DFT results

At the WC level, CuBa4 (Pm-3m) shows a V/N of 50.5 Å³/atom.
At the rev-vdW-DF2 level, strontium aluminate (C2) (-1.5% biaxial strain parallel to (010)) shows a calculated band gap of 4.30 eV. Experimentally, unstrained SrAl2O4 (P21) has an optical gap of 6.5 eV (onset of fundamental absorption in VUV spectra).
At the HISS level, L21 SnFe2Ti shows a V/N of 13.1 Å³/atom. Experiment gives it a volume of 14.01 Å³/atom (diffraction).
According to r2SCAN, CdHgS2 (P3m1) has a V/N of 25.7 Å³/atom.
At the r2SCAN level, PdNiPt8 (P4/m) (+1.6% biaxial strain parallel to (001)) (remark: doubtful: the run may have ended in a false, metastable or unconverged electronic or spin state) shows a softest optical mode frequency at q = 0 (negative if unstable) of -206.6 cm^-1.
At the TASK level, Ca2La4SrBaO10 (I422) shows a calculated lowest direct bandgap of 4.438 eV.
At the HSE06 level, PtPd3Si8 (Pm-3m) shows a V/N of 15.9 Å³/atom.
According to HSE06, Hf2OSe (R3m) has a V/N of 15.3 Å³/atom.